| compound | space group | system | theory | result | experimental value |
|---|---|---|---|---|---|
| Cs2PtAs2 | Cmcm | - | r²SCAN | ρ 5.57 g/cm^3; formation energy ΔE<sub>cp</sub> relative to the most competing phases -24 meV per atom; cohesive energy of the solid 3.21 eV per atom | - |
| perovskite FeCeO<sub>3</sub> | - | - | GGA-PBE | V/N 12.0 Å3/atom | - |
| Fe<sub>2</sub>TlSe<sub>2</sub> | C2/m, monoclinic | - | r2SCAN+rVV10 | net spin moment 0.00 μB per atom | - |
| NiCaSi | Pnma, orthorhombic | without spin polarization | r²SCAN | enthalpy of formation -0.52 eV per atom | - |
| Cs2ZrTe3 | C2/m | no spin | GGA-PBE | V/N 51.7 Å3/atom | - |
| antifluorite sodium sulfide | - | - | r²SCAN | V/N 23.0 Å3/atom | volume 23.39 Å³/atom (diffraction) |
| SrRhH7 | R3m | - | DFT-LDA | V/N 10.9 Å3/atom | - |
| NiCsF<sub>4</sub> | Pmma, orthorhombic | - | r2SCAN+U | V/N 15.4 Å3/atom | - |
| TcNbPbNaO<sub>6</sub> | Cm, monoclinic | - | HSE | maximum on-site magnetic moment 1.66 μ_B; saturation magnetisation μ_0M_s 0.00 T; energy advantage of parallel spin alignment over the best alternative arrangement -84 meV per magnetic atom | - |
| TaNbIr2 | P4/mmm | - | r²SCAN | ρ 17.26 g/cm^3; formation energy ΔE<sub>cp</sub> relative to the most competing phases 16 meV per atom; cohesive energy of the solid 7.78 eV per atom; electronic DOS g(E<sub>F</sub>) 0.71 per eV per atom | - |
| BaFe4Ge4 | P4/mmm | - | r²SCAN | enthalpy of formation 0.07 eV per atom | - |
| NpSr<sub>2</sub>CsO<sub>6</sub> | R3m, rhombohedral | - | r²SCAN | V/N 17.8 Å3/atom | - |
| YMnIn | P63/mmc | - | r²SCAN | ρ 6.15 g/cm^3; formation energy ΔE<sub>cp</sub> relative to the most competing phases 32 meV per atom; cohesive energy of the solid 3.63 eV per atom; electronic DOS g(E<sub>F</sub>) 0.52 per eV per atom | - |
| MnTlCs<sub>4</sub>S<sub>4</sub> | I222, orthorhombic | - | GGA-PBE | ρ 4.07 g/cm^3; formation energy ΔE<sub>cp</sub> relative to the most competing phases 34 meV per atom; cohesive energy of the solid 2.98 eV per atom | - |
| marcasite FeTe2 | Pnnm | - | GGA-PBE | V/N 21.4 Å3/atom | volume 21.44 Å³/atom (diffraction) |
| Fe<sub>2</sub>CeSi<sub>2</sub> | I4/mmm, tetragonal | without spin polarization | r²SCAN | enthalpy of formation -0.46 eV per atom | - |
| Mo<sub>2</sub>KOF<sub>5</sub> | I222, orthorhombic | - | r²SCAN | ρ 4.07 g/cm^3; formation energy ΔE<sub>cp</sub> relative to the most competing phases 141 meV per atom; cohesive energy of the solid 4.62 eV per atom | - |
| WO<sub>3</sub> (tungsten trioxide) | R3c, rhombohedral | - | HSE | computed direct band gap 3.64 eV | WO3 (P21/c): smallest direct gap 3.5 eV (direct optical gap, photoelectrochemical) |
| TaLi<sub>5</sub>O<sub>5</sub> | I-4, tetragonal | - | DD-r2SCANH with spin-orbit coupling | smallest vertical gap relative to the band gap E<sub>g</sub>, both from DD-r2SCANH 0.17 eV | - |
| Cd<sub>3</sub>Au<sub>4</sub>Sm | Im-3m, cubic | - | r²SCAN | V/N 20.6 Å3/atom | - |
| Th6MgZnC2 | Fm-3m | - | r²SCAN | net spin moment 0.00 μB per atom | - |
| CrCoRaO<sub>4</sub> | Cc, monoclinic | - | r²SCAN | ρ 5.84 g/cm^3; cohesive energy of the solid 5.15 eV per atom | - |
| AlIr<sub>4</sub>HfLi<sub>2</sub> | I4<sub>1</sub>/amd, tetragonal | - | GGA-PBE | ρ 14.48 g/cm^3; formation energy ΔE<sub>cp</sub> relative to the most competing phases 28 meV per atom; cohesive energy of the solid 5.89 eV per atom; electronic DOS g(E<sub>F</sub>) 0.49 per eV per atom | - |
| LiF (lithium fluoride) | R3m, rhombohedral | - | HSE | computed direct band gap 10.87 eV; ρ 2.65 g/cm^3; formation energy ΔE<sub>cp</sub> relative to the most competing phases 26 meV per atom | LiF (Fm-3m): band gap 13.7 eV (single crystal, optical absorption), density 2.635 g/cm³ (298 K) |